{"formula": "GeSi3C3Sn", "sg": "P3m1", "case": "(11-20) in-plane biaxial strain of +1.2%", "xc": "GFN1-xTB (tight binding)", "N(E) within ~0.2 eV of E_F [states/eV per atom]": 0.132, "energy difference ΔE with respect to the unstrained lattice [meV/atom]": 3.730, "avg. in-plane stress (+ = tension) [GPa]": 3.531}
{"formula": "2H-SiGe", "case": "-3% [11-20] uniaxial strain", "xc": "PW91", "remark": "without LO-TO splitting", "highest Γ-point phonon frequency [cm^-1]": 411, "experimental value": "Si0.5Ge0.5 (diamond-type random alloy, Fd-3m): highest zone-centre phonon 490 cm⁻¹ (film, 300 K, Raman scattering)"}
{"formula": "Ru2Ni2SiGe", "sg": "P3m1", "case": "on the lattice of Co2Ni2SiGe", "xc": "PBE", "average nearest-neighbor distance [Å]": 2.367, "avg. 1NN shell distance (Ru site) [Å]": 2.581}
{"formula": "Co3TeO6", "sg": "R-3", "xc": "CHGNet 0.3.0 (machine-learned potential)", "remark": "doubtful: it relaxed to a cell whose proportions differ from the given one's by over 8%", "elastic stiffness constant C44 [GPa]": 27.77, "ν_VRH": 0.389, "isotropic aggregate V_P [km/s]": 4.087, "transverse acoustic velocity v_T in polycrystalline form [km/s]": 1.743, "θ_D from elastic constants [K]": 259.2}
{"formula": "La2ScAlO6", "sg": "R-3", "xc": "PBEsol", "remark": "doubtful", "m_e* [mₑ]": 2.36}
{"formula": "Co5Zn8", "sg": "I-43m", "xc": "PET-OMat-S (machine-learned potential)", "remark": "without LO-TO splitting", "highest Γ-point phonon frequency [cm^-1]": 252}
{"formula": "MnVP2", "sg": "Pmn21", "xc": "PBEsol", "lattice parameter a [Å]": 3.071, "b-axis lattice constant [Å]": 5.278, "lattice parameter c [Å]": 5.931, "density [g/cm3]": 5.798, "average nearest-neighbor distance [Å]": 2.300, "minimum first-shell distance around V [Å]": 2.293}
{"formula": "YRu3SnSi", "sg": "P-6m2", "xc": "PET-OMat-S (machine-learned potential)", "ΔH_f [eV per atom]": -0.32}
{"formula": "NaNbO3 (sodium niobate)", "sg": "R3m", "xc": "GW (G0W0 from PBE)", "theoretical minimum direct energy gap [eV]": 4.971, "experimental value": "NaNbO3 (Pbcm): smallest direct gap 4.45 eV (295 K, spectroscopic ellipsometry)"}
{"formula": "AgI", "sg": "F-43m", "case": "started as zinc blende", "xc": "PBE+D3(BJ)", "orientationally averaged electronic relative permittivity ε_r,∞": 5.275, "experimental value": "electronic permittivity 4.9 (zincblende)"}
{"formula": "Ti2Rh3Co3", "sg": "P-4m2", "case": "(001) plane strained biaxially by +1.5%, remaining dimensions unchanged", "xc": "CHGNet 0.3.0 (machine-learned potential)", "energy difference ΔE with respect to the unstrained lattice [meV/atom]": 7.030, "avg. in-plane stress (+ = tension) [GPa]": 5.540}
{"formula": "orthorhombic lanthanum tantalate", "case": "(001) in-plane biaxial strain of +1%", "xc": "LDA", "theoretical band gap E_g [eV]": 3.18}
{"formula": "Na2Se (sodium selenide)", "sg": "P63/mmc", "case": "at the lattice parameters of Na2S", "xc": "GW (G0W0 from PBE)", "theoretical minimum direct energy gap [eV]": 2.853}
{"formula": "Fe3CoB4", "sg": "Pm", "case": "+3% [010] uniaxial strain", "xc": "RPBE", "N(E) within ~0.2 eV of E_F [states/eV per atom]": 0.700, "spin polarisation near the Fermi level [%]": -70.42, "highest spin moment of any atom [μB]": 1.314}
{"formula": "Ta2O5 (tantalum pentoxide)", "sg": "Pmm2", "case": "(001) in-plane biaxial strain of +1%", "xc": "PBE", "lattice parameter a [Å]": 3.905, "b-axis lattice constant [Å]": 7.490, "lattice parameter c [Å]": 6.195, "density [g/cm3]": 8.100, "average nearest-neighbor distance [Å]": 1.956, "minimum first-shell distance around O [Å]": 1.929, "experimental value": "unstrained Ta2O5 (phase not stated): density 8.2 g/cm³ (given as specific gravity)"}
{"formula": "WMo3S8", "sg": "Pm", "xc": "PBE+D3(BJ)", "average distance from the S site to its 3 nearest neighbors [Å]": 2.428}
{"formula": "GeSi4C4Sn", "sg": "P3m1", "case": "+2% biaxial strain in the (10-10) plane, other dimensions held", "xc": "MACE-MPA-0 (machine-learned potential)", "energy difference ΔE with respect to the unstrained lattice [meV/atom]": 8.941, "avg. in-plane stress (+ = tension) [GPa]": 5.002}
{"formula": "w-BN", "sg": "P63mc", "case": "+1.2% biaxial strain in the (0001) plane", "xc": "non-SCC DFTB (tight binding)", "cell volume per atom [Å³/atom]": 6.5, "experimental value": "unstrained BN (F-43m): volume 5.91 Å³/atom (diffraction)"}
{"formula": "cubic Rb3Bi", "sg": "Fm-3m", "case": "+1.5% [111] uniaxial strain", "xc": "PET-OMat-S (machine-learned potential)", "cell volume per atom [Å³/atom]": 48.3}
{"formula": "PdPtSi2", "sg": "Pmn21", "case": "+2% biaxial strain in the (001) plane", "xc": "rSCAN", "N(E) within ~0.2 eV of E_F [states/eV per atom]": 0.233}
{"formula": "YBi2O4Cl", "sg": "P4/mmm", "xc": "PBEsol", "θ_D from elastic constants [K]": 297.2}
{"formula": "CdSn5O6", "case": "2D form", "xc": "PBE+D3(BJ)+U", "remark": "doubtful", "VBM depth below vacuum [eV]": 4.79}
{"formula": "GeSi4C", "sg": "P3m1", "xc": "vdW-DF-cx", "N(E) within ~0.2 eV of E_F [states/eV per atom]": 0.108}
{"formula": "O3-sodium cobalt oxide", "sg": "R-3m", "xc": "PBE", "density [g/cm3]": 4.900, "average nearest-neighbor distance [Å]": 2.050, "lattice parameter a [Å]": 2.928, "lattice parameter c [Å]": 15.60, "average distance from the Na site to its 6 nearest neighbors [Å]": 2.343, "experimental value": "a = 2.889, c = 15.609 Å (O3 three-layer trigonal, single crystal, hexagonal setting, single-crystal diffraction)"}
{"formula": "LaBiFe2O6", "sg": "R32", "case": "pressure: 7.5 GPa", "xc": "PBEsol", "highest spin moment of any atom [μB]": 2.391}
{"formula": "pyrochlore calcium pyrotantalate", "case": "(111) plane strained biaxially by +1.5%, remaining dimensions unchanged", "xc": "PBEsol", "m_e* [mₑ]": 0.72}
{"formula": "Ba2PbSnO6", "sg": "P4/mmm", "xc": "SCAN", "theoretical band gap E_g [eV]": 0.00}
{"formula": "W4S3Se5", "sg": "Cm", "case": "ordering with Cm symmetry, 55% of pairs unlike", "xc": "PBE+D3(BJ)", "ΔH_f [eV per atom]": -0.70}
{"formula": "L12 Ni3Ga", "xc": "CHGNet 0.3.0 (machine-learned potential)", "isotropic aggregate V_P [km/s]": 4.986, "transverse acoustic velocity v_T in polycrystalline form [km/s]": 1.968, "θ_D from elastic constants [K]": 294.8}
{"formula": "CsNaF2", "sg": "R-3m", "case": "(0001) plane strained biaxially by +1.5%, remaining dimensions unchanged", "xc": "r2SCAN", "m_e* [mₑ]": 0.46}
{"formula": "HfTaTi2Si4", "sg": "Pmm2", "case": "pressure: 9 GPa", "xc": "RPBE", "theoretical band gap E_g [eV]": 0.00}
{"formula": "Ba2ZrTiO6", "sg": "Fm-3m", "case": "-0.5% [001] uniaxial strain", "xc": "rigid-ion Morse (force field)", "energy difference ΔE with respect to the unstrained lattice [meV/atom]": 0.202, "uniaxial tensile stress (negative in compression) [GPa]": -0.954}